Calculated properties

With GGA-PBE, we obtain for orthorhombic RbY(TeO3)2 (space group Pnma) a volume of 19.5 Å3/atom. As measured, it has a volume of 17.90 Å³/atom (298 K, diffraction).
With BLYP, we obtain for manganese aluminum oxide spinel (space group Fd-3m) a theoretical energy gap of 2.37 eV.
Calculations on tetragonal CsPb2Br5 with GGA-PBEsol yield a C33 of 14.7 GPa, a C44 of 8.5 GPa and a C66 of 16.8 GPa.
With GGA-PBEsol, we obtain for A15 V3Ge (space group Pm-3n) a volume of 13.0 Å3/atom. When V3Ge (Pm-3n) is measured, the volume is 13.61 Å³/atom (diffraction).
Calculations on trigonal barium nickel tantalate (Ba3NiTa2O9) (space group P-3m1) with revPBE+D3 yield a volume of 13.6 Å3/atom. When Ba3NiTa2O9 (P-3m1) is measured, the volume is 13.53 Å³/atom (diffraction).
Calculations on orthorhombic barium zinc fluoride (BaZnF4) (space group Cmc2_1) with r²SCAN, Reuss's bound, as under hydrostatic pressure yield an incompressibility of 58 GPa.
With r²SCAN+D3, we obtain for orthorhombic lithium metagermanate (Li2GeO3) (space group Cmc2_1) a highest zone-centre mode frequency (LO/TO splitting included) of 911 cm^-1.
Calculations on Cs2Ag2TiS4 (space group P42/mcm) with B3LYP yield a ΔEf of -1.21 eV/atom.